Simulation summary

Formula  Space group  System  Method  V/N [A^3/atom]  lab value
Rh2Co  P4_2/mnm  -  r2SCAN  13.3  -
Au2GeMoO6  C222_1  -  r2SCAN  13.9  -
ZnYAsO  P4/nmm  -  HSE06  17.3  -
Sc5Si2Bi2  Cmce  -  r2SCAN+rVV10  22.1  -
Ga6PdFe5  Immm  -  r2SCAN  13.2  -
ZnCu2As2  P1  -  r2SCAN+rVV10  18.2  -
Al2Cu8O7  R-3m  spin polarization neglected  r2SCAN  11.1  -
MgTa2O5  Pca21  -  r2SCAN  11.2  -
PtZr3B3  Cmcm  -  r2SCAN  13.5  -
silicon dioxide  R-3m  spin polarization neglected  r2SCAN+rVV10  14.4  SiO2 (P3121): volume 12.62 Å³/atom (diffraction)
Ga2Cu3Sb3  P3  -  r2SCAN+rVV10  21.8  -
La2TbTiO6  Ibca  -  r2SCAN+U  15.6  -
MgSr3As6O18I2  R3  -  r2SCAN+rVV10  14.9  -
In2TeSe5  P1  -  r2SCAN+rVV10  29.1  -
AuMn  P4/mmm  -  r2SCAN  16.4  -
YV5Co3  Pmm2  -  r2SCAN  14.2  -
Re2Si  Cmcm  -  r2SCAN  13.6  -
cuspidine-type Al2Nd4O9  -  -  r2SCAN  15.1  -
ordered Ga0.5Al0.5BO3  C2/c  -  r2SCAN  7.8  -
Ni3Ba3As4  Cmcm  -  r2SCAN  24.7  -
NbLa2O4  I-42m  -  r2SCAN  16.5  -
Sc2CoS4  Fd-3m  -  r2SCAN  20.4  -
MoMgF8  P-1  -  r2SCAN+rVV10  14.0  -
Sc3FeNa2O7  P6_3/mmc  -  r2SCAN+U  11.6  -
ordered Cd0.5Zn0.5O  P-4m2  -  r2SCAN  13.9  -
Fe2Pd3Si  P4/mmm  -  r2SCAN  13.8  -
GeRuO4  P-42_1m  -  r2SCAN  9.9  -
Al3C  P21/m  -  r2SCAN  13.8  -
In3AlBi4  P-43m  -  r2SCAN+rVV10  36.2  -
LuEr2C2  C2/m  -  r2SCAN  19.1  -
WRe3C4  P-6m2  -  r2SCAN  10.1  -
W18Hg5O54  P-62m  -  r2SCAN  14.2  -